Li2HfMoO6 (R3) was studied in GGA-PBE, where its volume equals 10.9 Å³/atom.
Within GGA-PBE, GaBNSb (R3m) (pressure: 6 GPa) is found to have a volume of 14.9 Å³/atom.
CdSnO3 (R32) was studied in GGA-PBE, where its volume equals 13.5 Å³/atom.
Within PET-OMAD-S (machine-learned potential), Ti3Nb2CN4 (R3m) is found to have a volume of 9.9 Å³/atom.
Within rev-vdW-DF2, TaSbCl (P3m1) is found to have a volume of 22.5 Å³/atom.
Within MACE-MPA-0 (machine-learned potential), 2H-silver cobalt oxide (P6_3/mmc) is found to have a volume of 11.5 Å³/atom.
Within GGA-PBEsol, zinc-blende ZnSe (F-43m) (+1.2% (001) biaxial strain) is found to have a volume of 22.6 Å³/atom. Experiment gives unstrained ZnSe (F-43m) a volume of 22.55 Å³/atom (diffraction).
In2Ga2NAs3 (Pm) (-0.5% (100) biaxial strain) was studied in PET-MAD-S 1.6 (machine-learned potential), where its volume equals 21.8 Å³/atom.
GeSiCSn (Pmm2) was studied in GGA-PBEsol, where its volume equals 17.9 Å³/atom.
AgAl5S8 (F-43m) was studied in RPBE, where its volume equals 19.4 Å³/atom.
Within r²SCAN, HfGe3Si2N8 (Pm) is found to have a volume of 12.4 Å³/atom.
Li2IrReO6 (R-3) was studied in GGA-PBE, where its volume equals 10.2 Å³/atom.
cubic perovskite LaScO3 (Pm-3m) was studied in GGA-PBEsol, where its volume equals 13.0 Å³/atom. As measured, LaScO3 (Pnma) has a volume of 13.31 Å³/atom (diffraction).
ScTaO4 (scandium tantalate) (P-4m2) (pressure: 1.5 GPa) was studied in GGA-PBEsol, where its volume equals 10.3 Å³/atom.
ordered In0.5Al0.5As0.5P0.5 (Pmm2) (-3% (001) biaxial strain) was studied in GGA-PBEsol, where its volume equals 23.3 Å³/atom.
Within GGA-PBE, InGaSe2 (I222) (+2% biaxial strain in the (001) plane) is found to have a volume of 27.4 Å³/atom.
Within PET-OMat-S (machine-learned potential), InScMn2O6 (P-3m1) (-2.4% (0001) biaxial strain) is found to have a volume of 11.6 Å³/atom.
Within GGA-PBE, CsW2N6 (Fd-3m) is found to have a volume of 17.2 Å³/atom.
Within MACE-MPA-0 (machine-learned potential), HfTa2WC4 (R3m) (-1% (0001) biaxial strain) is found to have a volume of 11.1 Å³/atom.
Within GGA-PBE, LuAlO3 (LuAP) (Cm) is found to have a volume of 12.0 Å³/atom.
TiVO4 (Pmn2_1) (+0.5% (001) biaxial strain) was studied in GGA-PBEsol, where its volume equals 10.1 Å³/atom.
Within MACE-MPA-0 (machine-learned potential), Co3NiSi8 (Cmmm) (uniaxial strain ∥ [010]: +2%) is found to have a volume of 13.1 Å³/atom.
Within rev-vdW-DF2, HfPtSSe3 (Pm) is found to have a volume of 22.2 Å³/atom.
Within r²SCAN, Ti (titanium) (I4/mmm) is found to have a volume of 17.2 Å³/atom. When Ti (P63/mmc) is measured, the volume is 17.66 Å³/atom (diffraction).
ordered Sn0.25Si0.75 (P-4m2) was studied in GFN1-xTB (tight binding), where its volume equals 24.1 Å³/atom.
Within GGA-PBE, K2TiMoO6 (P4/mmm) (pressure: 15 GPa) is found to have a volume of 11.4 Å³/atom.
Within r²SCAN, Ta5WN3 (Cm) (-1% (100) biaxial strain) is found to have a volume of 13.0 Å³/atom.
ordered Ge0.5Sn0.5PbC (P3m1) was studied in PET-MAD-S 1.6 (machine-learned potential), where its volume equals 21.6 Å³/atom.
Within GGA-PBE, CuO (cupric oxide) (P4_2/mmc) (uniaxial strain ∥ [110]: +2%) is found to have a volume of 11.2 Å³/atom. As measured, unstrained CuO (C2/c) has a volume of 10.13 Å³/atom (diffraction).
Sb3InO4Se2 (Amm2) (at 16 GPa) was studied in GGA-PBEsol, where its volume equals 14.4 Å³/atom.
TiRuIrAl (P4mm) (uniaxial strain ∥ [001]: +3%) was studied in GGA-PBE, where its volume equals 14.4 Å³/atom.
Within r²SCAN+D3(BJ), Li2S (lithium sulfide) (P4_2/mnm) (remark: doubtful) is found to have a volume of 17.5 Å³/atom. In experiments on Li2S (Fm-3m), the volume is 15.62 Å³/atom (diffraction).